DFT (LDA) predicts that a nanosheet of bismuth telluroiodide (biaxial in-plane strain ε = -0.75%) has a calculated smallest direct gap of 2.015 eV.

DFT-PBE predicts that Dy6Co3Sn14 (space group Pmm2) has a volume of 24 Å³ per atom.

DFT (r2SCAN) predicts that Ge₂SbGaS₅ (space group P3m1) has a calculated band gap of 0.3 eV.

LDA (VWN) gives intermetallic Au₉In₂Sn (space group P-3m1) a density of states within about 0.4 eV of the Fermi level of 0.338 states/eV per atom.

DFT-PBE predicts that L10 CoPt (space group P4/mmm) (ferromagnetic (100) sheets with alternating magnetization) has a density of states within about 0.4 eV of the Fermi level of 1.556 states/eV per atom, a largest spin moment on one atom of 1.766 μB, a Drude plasma energy (mean over directions) of 4.627 eV, a resistivity times mean free path, ρλ (mean over directions) of 6.807 10⁻¹⁶ Ω m² and an energy relative to the ferromagnetic start of 108.1 meV per Co atom. In experiments on CoPt (P4/mmm), the ordered moment is 1.7 μB (for Co, on a powder).

DFT-PBE predicts that CdZn3O4 (space group P1) (P1 order with 42% unlike pairs) (remark: doubtful: it includes the strain energy of another functional's geometry) has an energy relative to the Cm order of -0.055 meV/atom.

HSE06@PBE predicts that the rubidium silver iodide Rb₂AgI₃ (space group P-3m1) (lattice fixed to that of K₂AgI₃) has a calculated band gap of 3.6 eV.

PBE+D3(BJ) gives silicon carbide (space group P3m1) a calculated band gap of 1.9 eV. When SiC (hexagonal, P63mc) is measured, the band gap is 3.0 eV (293 K).

DFT (r2SCAN) predicts that Si₂CGe (space group P-4m2) has an energy of formation of 0.3 eV per atom.

DFT (LDA) predicts that Cs₂In₂Br₃F₃ (space group R3m) (biaxially strained by +1.2% in the (0001) plane) has a lattice constant a of 7.298 Å, a lattice constant c of 17.09 Å, a density of 5.005 g/cm³, a mean distance to the nearest neighbour of 2.530 Å, a shortest distance from In to its first shell of neighbours of 2.074 Å and a longest distance from In to its first shell of neighbours of 2.605 Å.

DFT-PBE gives Y2Sc4InN7 (space group R3m) (+2% biaxial strain in the (11-20) plane) (remark: doubtful: the gap is so narrow that the bands may be inverted) a hole mass (harmonic mean over directions) of 0.423 m_e.

SCAN predicts that a nanosheet of Mo₂TaS₅Se has a density of states within about 0.2 eV of the Fermi level of 0.296 states/eV per atom.

DFT-PBEsol gives ordered Ga₀.₆Al₀.₄P₀.₆As₀.₄ (space group Imm2) a volume of 21 Å³ per atom.

PET-MAD-S 1.6 (machine-learned potential) gives the iridium cobalt nickel silicide IrCoNiSi₆ (space group I4mm) a volume of 14 Å³ per atom.

PBE+D3(BJ) predicts that rhombohedral molybdenum disulfide (at 4 gigapascals) has a volume of 16 Å³ per atom. Measurements on MoS2 (R3m) at ambient pressure find a volume of 17.68 Å³/atom (diffraction).

TPSS predicts that the lanthanum hafnium oxide La₄Hf₃O₁₂ (space group R-3) (lattice fixed to that of La₄Ti₃O₁₂) has a hole mass (harmonic mean over directions) of 2.470 m_e.

PET-OMat-S (machine-learned potential) predicts that ordered PdSi₀.₂₅Ge₀.₇₅ (space group Pm) has a volume of 16 Å³ per atom.

PBE+U+D3(BJ) gives CsCuH₂O₂ (space group C2) a calculated smallest direct gap of 3.164 eV.

PET-MAD-S 1.6 (machine-learned potential) predicts that the cesium lead fluoride Cs₂PbF₆ (space group Fm-3m) (remark: without LO-TO splitting) has a top optical phonon of 529 cm⁻¹.

DFT-PBEsol gives intermetallic Ni₃Al₄ (space group C2/m) a shortest distance from Ni to its first shell of neighbours of 2.375 Å and a longest distance from Ni to its first shell of neighbours of 2.490 Å.

PET-OMAD-S (machine-learned potential) predicts that TaSi2 (space group I4/mmm) has an elastic constant C44 of 143.5 GPa, a Poisson's ratio (Hill average) of 0.247, a longitudinal speed of sound in a polycrystal of 5.866 km/s, a transverse speed of sound in a polycrystal of 3.400 km/s and an elastic Debye temperature of 461.6 K. Experimentally, TaSi2 (P6222) has a Poisson's ratio of 0.19 (295 K, resonant ultrasound) and a Debye temperature of 465 K (calorimetric, low-temperature specific heat).

PET-OMat-S (machine-learned potential) gives MnCdB₄H₁₆ (space group Cmm2) a volume of 9 Å³ per atom.

DFT (r2SCAN) gives palmierite-type Ba3Nb2O8 (space group R-3m) (+1.5% uniaxial strain along [1-100]) a volume of 18 Å³ per atom. When unstrained Ba3Nb2O8 (R-3m) is measured, the volume is 17.29 Å³/atom (diffraction).

hybrid DFT (HSE06) predicts that a nanosheet of gallium telluride (lattice fixed to that of GaSe) has an electron affinity of 3.3 eV.

PET-OMat-S (machine-learned potential) predicts that ordered Si₀.₅Ge₀.₅ (space group Cm) (uniaxial [100] strain of -3%) has an energy relative to the unstrained cell of 9.728 meV/atom and a uniaxial stress, positive in tension of -4.383 GPa.

DFT-PBE gives Cd₂TiGeO₆ (space group R3) (lattice fixed to that of Mg₂TiGeO₆) (remark: without LO-TO splitting) a top optical phonon of 765 cm⁻¹.

DFT-PBE gives Li3Ni2Ge3 (space group Pn-3m) a volume of 13 Å³ per atom.

DFT (r2SCAN) gives ordered WZr₀.₅Ti₀.₅N₂ (space group Pmm2) (remark: doubtful: it includes the strain energy of another functional's geometry) an energy of formation of -0.9 eV per atom.

DFT (r2SCAN) predicts that WReSe4 (space group P-6m2) has a density of states within about 0.2 eV of the Fermi level of 0.366 states/eV per atom, a spin polarisation near the Fermi level of 75.37 % and a largest spin moment on one atom of 0.886 μB.

DFT (r2SCAN) gives the strontium hafnium tin oxide Sr₂HfSnO₆ (space group P4/mbm) an energy of formation of -3.1 eV per atom.

PBE+U predicts that Li3Cr2MnO6 (space group P-1) has a net moment of 0.0 μB per atom.

DFT-PBE gives the lithium copper bromide LiCuBr₂ (space group P-4m2) (biaxially strained by -1.5% in the (001) plane) a calculated band gap of 1.9 eV.